Hg<sub>2</sub>PBr (R3m, #160)
functional: SevenNet-l3i5 (machine-learned potential)
formation energy: -0.15 eV atom⁻¹

GaInAsSb (Pmm2, #25)
functional: PW91
remark: doubtful: it includes the strain energy of another functional's geometry
formation energy: -0.18 eV atom⁻¹

O3-NaCoO2 (R-3m)
functional: LDA
formation energy: -1.59 eV atom⁻¹

Hf2NbCN2 (Imm2)
functional: LAK
remark: doubtful: it includes the strain energy of another functional's geometry
formation energy: -1.42 eV atom⁻¹

MgCd2ZnSe4 (P3m1)
functional: PBEsol
formation energy: -0.73 eV atom⁻¹

beta-NaFeO2-type ZnGeN<sub>2</sub>
functional: PET-MAD-S 1.6+D3(BJ) (machine-learned potential)
formation energy: -0.42 eV atom⁻¹

GeTe (F-43m, #216)
functional: RPBE
formation energy: 0.09 eV atom⁻¹
measured: GeTe (R3m): formation enthalpy = -49.6 kJ/mol (at 298 K)

NbSiC<sub>2</sub> (P3m1, #156)
functional: MACE-MPA-0 (machine-learned potential)
formation energy: 0.02 eV atom⁻¹

TiScN<sub>2</sub> (P-3m1, #164)
functional: PET-OMat-S (machine-learned potential)
formation energy: -1.87 eV atom⁻¹

TiPbCSn (P3m1)
functional: PBE
formation energy: 0.80 eV atom⁻¹

Pb2Ga (I4/mmm)
functional: PBE
formation energy: 0.04 eV atom⁻¹

Ti2NbVSi4 (Pmmm)
functional: PET-OMAD-S (machine-learned potential)
formation energy: -0.50 eV atom⁻¹